bridgmanite (magnesium metasilicate) (space group No. 62); GW (G0W0@r2SCAN); calculated largest energy gap near the Fermi level 9.193 eV; calculated HOMO-LUMO gap 9.193 eV [expt.: MgSiO3 (enstatite, Pbca): band gap 8.8 eV (300 K, normal-incidence specular reflectance)]
CdI2-type silicon disulfide, free-standing 2D crystal, 1 layer; HISS; calculated min. direct gap 3.431 eV; hole effective mass mh* harmonically averaged over directions 0.309 mₑ
BaZn₂InSn, slab cut parallel to the (100) plane, about 9 Å thick (on the ordered crystal's own axes), with Tl for the outermost In; vdW-DF-C09; work function Φ 3.25 eV
Y₂LuScO₆ (space group No. 14); DFT-r2SCAN (remark: doubtful); hole effective mass mh* harmonically averaged over directions 1.282 mₑ
CaCu₈As₄ (space group No. 87), (1 0 1) facet, 10.7 Å film; DFT-r2SCAN; work function Φ 4.91 eV
Ti₃NbSi₂ (space group No. 42); DFT (LDA) (remark: doubtful: it includes the strain energy of another functional's geometry); ΔHf -0.71 eV atom⁻¹
Y₈CoIn₃ (space group No. 186); DFT-r2SCAN; unit-cell edge length a 10.35 Å; lattice parameter c 7.091 Å [expt.: a = 10.368, c = 7.007 Å (X-ray powder diffraction)]
Ir₂MnTe₆ (space group No. 12), (0 1 0) facet, 7.9 Å film; PET-OMat-S (machine-learned potential); γ_surf 0.79 J/m2
AgCuIn₂S₄ (space group No. 121), (1 0 0) facet, 8.5 Å film; DFT-HSE06; calculated min. direct gap 1.509 eV
ordered PbSnS₁.₅Se₀.₅ (space group No. 99), (1 1 0) facet, 11.7 Å film; DFT-HSE06; γ_surf 0.01 J/m2
Au2Sn (space group I4/mmm), (101) surface, 17.0 Å film; r2SCAN+SOC; work function Φ 4.28 eV
trirutile magnesium tantalate, substitutional Sc on the Ta site, 1 in 8; DFT-r2SCAN (remark: doubtful: the moment doesn't fit the electron count, so bands are partly filled on this k-mesh); calculated largest energy gap near the Fermi level 3.519 eV; calculated HOMO-LUMO gap 0.000 eV [expt.: undoped MgTa2O6 (P42/mnm): band gap 4.28 eV (absorption edge in optical transmission)]
CdGa₂Se₂Te₂ (space group No. 1), substitutional Ge on the Ga site (site 1 of 2), 1 in 10; DFT-r2SCAN; M_tot per cell 1 μB; max. atomic spin moment ms 0.138 μB
CuGaCl2I2 (space group P1), Te substituting for Cl (site 1 of 2), 1 in 12; DFT-HSE06; calculated largest energy gap near the Fermi level 1.842 eV; calculated HOMO-LUMO gap 1.488 eV; M_tot per cell 1 μB; max. atomic spin moment ms 0.377 μB
Ti₃Ta₂C₄ (space group No. 12); DFT-PBEsol (remark: without LO-TO splitting); highest optical phonon frequency at Γ 722 cm⁻¹
La₂AlGe₂ (space group No. 127), neutral Al-on-Ge antisite defect, 30-atom cell, from the pure elements; DFT-HSE06 (remark: doubtful: it includes the strain energy of another functional's geometry); defect formation enthalpy ΔHf 0.54 eV
HfCrP (space group No. 62); DFT-PBEsol; calculated band gap 0.00 eV
RuAl₂ (space group No. 139); DFT-PBEsol; reflectance at 589 nm 45.32 %; refractive index at 589 nm 4.871; refractive index at 193 nm 2.059; k (193 nm) 3.099
ordered Si₀.₅Ge₀.₁₈₇₅Sn₀.₃₁₂₅ (space group No. 1), neutral Ge monovacancy (next to 1 Si and 3 Sn), 32-atom cell; WC; calculated HOMO-LUMO gap 0.000 eV
V₄NiGa (space group No. 65), (0 1 0) facet, 12.4 Å film; DFT-PBEsol; γ_surf 3.54 J/m2
HfTi₄N (space group No. 2), substitutional Fe on the Ti site (14-fold site), 1 in 24; DFT-PBEsol; unit-cell edge length a 5.163 Å; cell parameter along the b axis 5.581 Å; lattice parameter c 7.035 Å; average bond length at the dopant site (2 nearest neighbors) 1.933 Å; lattice volume change on a per-atom basis -1.346 %
Pb6S5 (space group C2/m); DFT-r2SCAN; average volume per atom 27.8 A^3/atom
MgAuZn₂ (space group No. 139), (1 0 0) facet, 8.1 Å film; DFT-PBEsol; calculated band gap 0.00 eV
HfTiMoNi (space group P4mm), neutral Ni vacancy, 32-atom cell, from the pure elements; PET-OMat-S (machine-learned potential); defect formation enthalpy ΔHf 1.93 eV